Computed values

At the r2SCAN+D4 level, tetragonal KBH₄ shows an E_f of -0.46 eV per atom. In the lab, KBH4 (Fm-3m) shows a formation enthalpy of -227.4 kJ/mol, or -0.3928 eV/atom (298 K).
According to RPBE, orthorhombic SrGa₂S₄ in Fddd has an E_f of -1.13 eV per atom.
According to rev-vdW-DF2, rhombohedral perovskite LaAlO₃ has an E_f of -3.53 eV per atom. In the lab, it shows a formation enthalpy of -1801.6 kJ/mol (perovskite, 298 K).
At the r2SCAN+D3 level, M'-YTaO4 in P2/c shows an E_f of -3.59 eV per atom. Measurements on it find a formation enthalpy of -2067 kJ/mol (M' monoclinic, powder, 298 K, oxide melt solution calorimetry with literature oxide enthalpies).
At the r2SCANh level, triclinic Tl₄Nb₂S₁₁ in P1̄ shows an E_f of -0.69 eV per atom.
At the PBE+D3 level, tetragonal KHF₂ shows an E_f of -2.34 eV per atom. When it is measured, the formation enthalpy is -219.43 kcal/mol.
According to PET-OMat (a learned potential that was trained on PBE), at its own relaxed structure and not DFT's, CsCl-type CsI in Pm3̄m has an E_f of -1.54 eV per atom. In the lab, it shows a formation enthalpy of -346.6 kJ/mol (298.15 K, evaluated thermochemical data).
At the rVV10 level, cubic Co₂VGa in Fm3̄m shows an E_f of -0.28 eV per atom. As measured, it has a formation enthalpy of -113.6 kJ/mol (powder, 298 K, high-temperature direct synthesis calorimetry).
According to r2SCAN+D4, orthorhombic WTe₂ has an E_f of -0.12 eV per atom. In the lab, it shows a formation enthalpy of -38 kJ/mol, or -0.131 eV/atom (single crystal, 298.15 K, fluorine combustion calorimetry).
According to MS2, CoP₃ skutterudite has an E_f of -0.51 eV per atom. Experimentally, it has a formation enthalpy of -65 kcal/mol (298 K).
According to DFT-r2SCAN, orthorhombic CrAs has an E_f of -0.40 eV per atom.
According to RPBE, orthorhombic CeRhAs in Pnma has an E_f of -1.11 eV per atom.